Simulation summary

| crystal | space group | system | measured | theory | remark | result |
|---|---|---|---|---|---|---|
| cubic ZnNiPtHf | F-43m | Hf-site Ti, x_Ti = 12.5% | - | r2SCAN | - | lattice constant a 6.199 Å; mean distance from the doped site to its 8 nearest neighbours 2.600 Å; change in volume per atom -1.104 % |
| tetragonal Co2IrTi3 | P4/mmm | neutral Ti vacancy (13-fold site), 24-site supercell | - | PBEsol | doubtful: a label or description may not fit the structure that was computed | net spin moment of the cell 5.161 μB |
| orthorhombic ordered Nb2MoSi0.5Ge1.5 | Amm2 | - | - | PET-OMat-S (machine-learned potential) | - | formation energy -0.3 eV per atom |
| tetragonal Pd2Nb | I4/mmm | (110) facet, 9.4 Å thick | - | optB88-vdW | doubtful: it includes the strain energy of another functional's geometry | surface energy 1.9 J/m² |
| hexagonal LiO | P63/mmc | - | optical gap 3.0 eV (powder, 295 K, UV/Vis diffuse reflectance) | HSE06 | - | calculated widest gap near the Fermi level 4.614 eV; calculated gap between filled and empty levels 4.614 eV |
| tetragonal AgKC2 | P4/mmm | (110) facet, 9.0 Å thick | - | HSE06 | - | electron affinity 2.3 eV |
| CoPt2Cu | R3m | (11-20) surface, 5.3 Å film | - | PBEsol+DMFT | - | largest lasting moment of a d shell in the paramagnet 1.709 μB; largest instantaneous moment of a d shell 1.928 μB; mass enhancement of the quasiparticles 3.418 |
| triclinic Sc3YLa4O12 | P-1 | - | - | PBEsol | - | formation energy -3.6 eV per atom |
| monoclinic VCsSe2 | C2/c | (001) facet, 5.3 Å thick | - | PBEsol+DMFT | - | largest lasting moment of a d shell in the paramagnet 2.088 μB; largest instantaneous moment of a d shell 2.505 μB |
| D022 Al3Ti | - | Al-site Ru (site 2 of 2), on 1 of 27 sublattice sites | - | r²SCAN+SOC | - | density of states within about 0.4 eV of the Fermi level 0.471 states/eV per atom |
| CrTi2TaN4 | P2/m | - | - | r²SCAN-L | - | density of states within about 0.4 eV of the Fermi level 0.519 states/eV per atom; spin polarisation near the Fermi level 10.40 %; largest spin moment on one atom 2.299 μB |
| trigonal Mn2PbCl6 | P-31m | - | - | EV93 | - | largest spin moment on one atom 4.492 μB |
| Ti2WAl | Fm-3m | - | - | PBEsol | - | calculated band gap 0.0 eV |
| rhombohedral HgCd6SeTe6 | R3m | Te-site Br (site 4 of 6), on 1 of 18 sublattice sites | - | PBEsol | - | substitution energy 0.0 eV |
| Ti3TaAl2C2 | P3m1 | (11-20) surface, 6.1 Å film | - | HSE06 | - | density of states within about 0.2 eV of the Fermi level 0.375 states/eV per atom |
| hexagonal Ni3Mo | P6_3/mmc | (10-10) facet, 13.0 Å thick | - | BEEF-vdW | - | density of states within about 0.2 eV of the Fermi level 0.986 states/eV per atom |